Calculated properties

Compound  Space group  System  Method  Remark  Result  measured
TiO  P-62m  temperature: 300  Boltzmann equation in PET-OMat, on a structure that the potential relaxed and DFT didn't  without scattering by electrons or spins; metallic, and in good metals electrons carry most of the heat; the lattice part leaves out scattering by electrons, so may be too high  mean lattice thermal conductivity at 300 K by the Boltzmann equation in a learned potential 46.18 W/(m K); lattice thermal conductivity in its best direction at 300 K by the Boltzmann equation in a learned potential 55.35 W/(m K); lattice thermal conductivity in its worst direction at 300 K by the Boltzmann equation in a learned potential 41.59 W/(m K); ratio of the best direction's lattice thermal conductivity to the worst's at 300 K by the Boltzmann equation in a learned potential 1.33; mean lattice thermal conductivity with one isotope of each element at 300 K by the Boltzmann equation in a learned potential 48.87 W/(m K); lattice thermal conductivity along a at 300 K by the Boltzmann equation in a learned potential 41.59 W/(m K)  TiO (cubic NaCl type, Fm-3m): thermal conductivity 11 W/(m K)
LiAgB2S4  I-4  carriers: holes, per-atom: 0.1  r²SCAN  -  superconducting temperature with 0.1 holes per atom in r2SCAN 1.0 K; superconducting temperature by anisotropic theory with 0.1 holes per atom in r2SCAN 1.1 K; electron-phonon coupling λ with 0.1 holes per atom in r2SCAN 0.50; logarithmic mean energy of the phonons that couple with 0.1 holes per atom in r2SCAN 9.3 meV  -
LiV2O2F  P-3m1  -  r2SCAN+U  -  formation energy -2.14 eV/atom  -
cobalt aluminum rhodium sulfide (Co2AlRh3S8)  P4332, #212  -  r2SCAN+rVV10  -  formation energy -0.74 eV/atom  -
K2Ba6Pt3  P-3m1  spin-orbit: if heavy  the Boltzmann equation for a metal (on r2SCAN's electron-phonon coupling, with PBEsol's spin-orbit correction)  -  phonon-limited resistivity at 300 K 26.40 μΩ cm; phonon-limited resistivity at 300 K along the best direction in r2SCAN, with any correction for spin-orbit coupling 22.13 μΩ cm; ratio of the highest to the lowest resistivity by direction in r2SCAN, with any correction for spin-orbit coupling 1.94; mean free path of electrons at 300 K in r2SCAN, with any correction for spin-orbit coupling 15.9 nm; Drude lifetime of the electrons at 300 K in r2SCAN, with any correction for spin-orbit coupling 30.1 fs; resistivity at 300 K of a square wire 8 nm wide in r2SCAN, with any correction for spin-orbit coupling 53.9 μΩ cm  -
TeSeO4  Ima2, #46  -  HSEsol  -  volume 15.3 Å³/atom  TeSeO4 (P1): volume 15.14 Å³/atom (diffraction)
magnesium molybdenum oxide (Mg3MoO6)  R3, #146  -  Boltzmann equation in r2SCAN  -  share of the lattice thermal conductivity that is tunnelling between modes at 300 K by the Boltzmann equation in r2SCAN 7.01 %; ratio of the best direction's lattice thermal conductivity to the worst's at 300 K by the Boltzmann equation in r2SCAN 1.10; lattice thermal conductivity in its worst direction at 300 K by the Boltzmann equation in r2SCAN 6.13 W/(m K); mean width of the phonons, as a share of their frequency, at 300 K by the Boltzmann equation in r2SCAN 2.00 %; mean lattice thermal conductivity at 300 K by the Boltzmann equation in r2SCAN 6.53 W/(m K)  -
Rh-Zn-Al compound Rh4ZnAl3  Im-3m, #229  spin-orbit: if heavy  r²SCAN  -  phonon-limited resistivity at 300 K along the best direction in r2SCAN, with any correction for spin-orbit coupling 3.78 μΩ cm; ratio of the highest to the lowest resistivity by direction in r2SCAN, with any correction for spin-orbit coupling 1.00; phonon-limited resistivity at 77 K by Ziman's formula in r2SCAN, with any correction for spin-orbit coupling 0.44 μΩ cm; rise of the phonon-limited resistivity with temperature at 300 K in r2SCAN, with any correction for spin-orbit coupling 0.388 % per K; Drude lifetime of the electrons at 300 K in r2SCAN, with any correction for spin-orbit coupling 57.2 fs; plasma energy in r2SCAN, with any correction for spin-orbit coupling 4.76 eV  -
Na-Ga-Al-Sn compound Na2GaAlSn4  P21, #4  (201) surface plane  r²SCAN  -  surface energy 0.59 J/m2  -
(P2Cl2)(AsCl3)4  P-1, #2  -  rev-vdW-DF2  -  net magnetic moment 0.00 μB/atom  -
iridium boride (Ir3B2)  R-3c, #167  -  r²SCAN  -  bulk modulus 310 GPa  -
Mg3GeSe4  P4/nmm, #129  -  r2SCAN+rVV10  -  calculated band gap 0.64 eV  -
copper indium molybdenum selenide (Cu2In2Mo9Se11)  C2/c, #15  -  HSE  -  calculated band gap 1.25 eV  -
ζ-V2O5  -  -  r2SCAN+U  -  volume 12.5 Å³/atom  V2O5 (Pmmn): volume 12.80 Å³/atom (292 K, diffraction)
strontium lead selenide (SrPb4Se5)  I4/mmm, #139  temperature: 600, bands: hse06, carriers: electrons, doping: 19  AMSET without the carriers' screening of phonons (r2SCAN's bands fitted to HSE06's, with spin-orbit coupling)  -  Seebeck coefficient with 10¹⁹ electrons per cm³ at 600 K by AMSET -252 μV/K; peak power factor with electrons at 600 K by AMSET 9.8 μW/(cm K²); peak power factor with electrons at 600 K by AMSET along the best axis 13.5 μW/(cm K²); ratio of the best axis's peak power factor with electrons at 600 K by AMSET to the worst axis's at that doping 5.3; peak figure of merit with electrons at 600 K for an assumed lattice 0.45  -
ε-NbN  -  (10-10) surface plane  r²SCAN  -  surface energy 1.90 J/m2  -
ThPt2B2C  I4/mmm, #139  -  r²SCAN  -  bulk modulus 230 GPa  -
Cs-Au-Ga compound CsAu9Ga16  P4/mmm, #123  -  r2SCAN+rVV10  -  highest plasma frequency of any direction 5.93 eV; difference between the highest and the lowest plasma frequency 4.03 eV  -
thallium gallium oxide (TlGaO2)  I-42d, #122  -  r²SCAN  -  volume 16.0 Å³/atom  -
Cs6Sr2Si2S8IBr  P21, #4  -  HSE  -  calculated band gap 4.08 eV  -
gallium tin sulfide (Ga2SnS3)  P3m1, #156  -  r2SCAN+rVV10  -  net magnetic moment 0.00 μB/atom  -
Cs4TeI2  Cmmm  -  r2SCAN+rVV10  -  volume 66.6 Å³/atom  -
Ti-Fe-Co compound Ti2Fe3Co3  P-6m2, #187  -  r²SCAN  -  net magnetic moment 1.20 μB/atom  -
ZrOS  P213, #198  -  HSE  -  calculated band gap 3.54 eV  -
SrWON2  Pc, #7  -  r2SCANh  -  volume 13.0 Å³/atom  -
Zr-Be-Al compound Zr2BeAl3  P63/mmc, #194  -  anisotropic Eliashberg theory in r2SCAN  -  superconducting temperature by anisotropic Eliashberg theory in r2SCAN 0.0 K  -
tantalum tin germanide (Ta5Sn2Ge)  I4/mcm, #140  -  Meep, on r2SCAN  -  contrast of the mask's dense lines 96.6 %; mask's difference in best focus between two pitches 5.1 nm  -
Ti-Rh-Ir-Zn compound Ti2RhIr3Zn2  Pn-3m, #224  -  Meep, on r2SCAN  -  wire-grid extinction ratio at 365 nm 46.3 dB; wire-grid transmittance at 365 nm 60 %  -
actinium tantalum oxide (AcTaO4)  Cmc21, #36  -  HSE  -  calculated band gap 4.79 eV  -
NiTiSi2O7  P21, #4  temperature: 300  Boltzmann equation in PET-OMat, on a structure that the potential relaxed and DFT didn't  -  share of the lattice thermal conductivity that is tunnelling between modes at 300 K by the Boltzmann equation in a learned potential 13.55 %; share of the heat-carrying phonons' scattering that is by four-phonon collisions at 300 K by the Boltzmann equation in a learned potential 8.3 %; free path beyond which half of the heat is carried at 300 K by the Boltzmann equation in a learned potential 26.5 nm; lattice thermal conductivity along a at 300 K by the Boltzmann equation in a learned potential 4.23 W/(m K); lattice thermal conductivity along b at 300 K by the Boltzmann equation in a learned potential 3.26 W/(m K); lattice thermal conductivity along c at 300 K by the Boltzmann equation in a learned potential 4.12 W/(m K)  -
ScAlGe  Cmcm  -  phonons alone in r2SCAN, at 300 K  -  mean free path of electrons at 300 K in r2SCAN 11.3 nm  -
cinnabar-type HgSe  -  -  r2SCAN+rVV10  -  volume 26.3 Å³/atom  HgSe (F-43m): volume 28.07 Å³/atom (diffraction)